## Ru6CuRhAl16 [C2/m], +1% biaxial strain in the (001) plane
PET-OMAD-S (machine-learned potential) results
V/N: 13.8 Å3/atom

## Cu2HgSnTe4 [Ama2, orthorhombic]
SevenNet-l3i5 (machine-learned potential) results
V/N: 31.0 Å3/atom

## CdS$_3$TeZn$_3$ [R3m, No. 160]
r2SCAN results
V/N: 22.9 Å3/atom

## URuAl5 [P4/mmm]
MACE-MPA-0 (machine-learned potential) results
remark: not the ground state
V/N: 18.2 Å3/atom

## CuHfRh$_2$ [P4/mmm, No. 123]
LDA results
V/N: 14.0 Å3/atom

## α-Zn2V2O7 [C2/c]
PBEsol0 results
V/N: 13.0 Å3/atom
observed: Zn2V2O7 (C2/m): volume 12.71 Å³/atom (diffraction)

## Pb2SnS3 [Immm], started as Imm2
SevenNet-0 (machine-learned potential) results
V/N: 26.4 Å3/atom

## Cd2GeTe4 [I-42m]
r2SCAN results
V/N: 35.5 Å3/atom

## GeSe [P6$_3$/mmc, No. 194], (10$\bar{1}$0) biaxial strain, ε = -1.2%
HISS results
V/N: 22.2 Å3/atom
observed: unstrained GeSe (Pnma): volume 22.57 Å³/atom (diffraction)

## Pd$_2$Sn$_3$ [P$\bar{3}$m1, No. 164]
MACE-MPA-0 (machine-learned potential) results
V/N: 21.9 Å3/atom

## GeMo$_3$Nb$_3$Sn [R3, No. 146]
PBEsol results
V/N: 16.4 Å3/atom

## CuO$_3$Sn$_2$ [P4mm, No. 99], -1.5% uniaxial strain parallel to [110]
rev-vdW-DF2 results
V/N: 16.2 Å3/atom